With LDA, we obtain for Hf₂TiC₃ [Immm] an average volume per atom of 11.3 Å^3/atom.
Calculations on InGaAlP₃ [P3m1] (under uniaxial strain of +0.8% in the [0001] direction) with PET-OMAD-S+D3(BJ) (machine-learned potential) yield an average volume per atom of 21.4 Å^3/atom.
Calculations on zinc-blende ZnSe [F-43m] (+2% uniaxial strain along [111]) with PBEsol yield an average volume per atom of 22.5 Å^3/atom. When unstrained ZnSe (F-43m) is measured, the volume is 22.55 Å³/atom (diffraction).
Calculations on AlB2N2P [P3m1] (+0.75% biaxial strain in the (0001) plane) with PET-OMat-S (machine-learned potential) yield an average volume per atom of 9.7 Å^3/atom.
With PET-OMat-S (machine-learned potential), we obtain for β-LiAg [Pm-3m] an average volume per atom of 16.1 Å^3/atom. Experiment gives it a volume of 15.90 Å³/atom (diffraction).
With r²SCAN, we obtain for W₂GeSi₃ [P4mm] an average volume per atom of 13.8 Å^3/atom.
With PBEsol, we obtain for copper an average volume per atom of 11.3 Å^3/atom. Experiment gives it a volume of 11.81 Å³/atom (diffraction).
Calculations on aluminium (under uniaxial strain of +0.5% in the [110] direction) with PET-MAD-S 1.6 (machine-learned potential) yield an average volume per atom of 16.0 Å^3/atom. In experiments on unstrained Al (Fm-3m), the volume is 16.41 Å³/atom (diffraction).
With PBEsol, we obtain for SrZn₂N₂ [P-3m1] an average volume per atom of 13.3 Å^3/atom.
With Tersoff (force field), we obtain for β-carborundum (under uniaxial strain of -1.6% in the [110] direction) an average volume per atom of 10.2 Å^3/atom. Experimentally, unstrained SiC (F-43m) has a volume of 10.35 Å³/atom (diffraction).
With PET-OMat-S (machine-learned potential), we obtain for rhombohedral Al4C3 [R-3m] an average volume per atom of 11.7 Å^3/atom. Measurements on Al4C3 (R-3m) find a volume of 11.42 Å³/atom (diffraction).
Calculations on TaScS₂ [P-6m2] with r²SCAN yield an average volume per atom of 20.0 Å^3/atom.
Calculations on Heusler ZrNi2In [Fm-3m] with LDA yield an average volume per atom of 14.6 Å^3/atom.
With PBEsol, we obtain for YAlN2 [P3m1] (at 1.5 GPa) an average volume per atom of 13.9 Å^3/atom.
With r²SCAN, we obtain for TiMoN [I41md] an average volume per atom of 12.0 Å^3/atom.
With PBEsol, we obtain for B2 TiOs an average volume per atom of 14.3 Å^3/atom. Measurements on it find a volume of 14.47 Å³/atom (diffraction).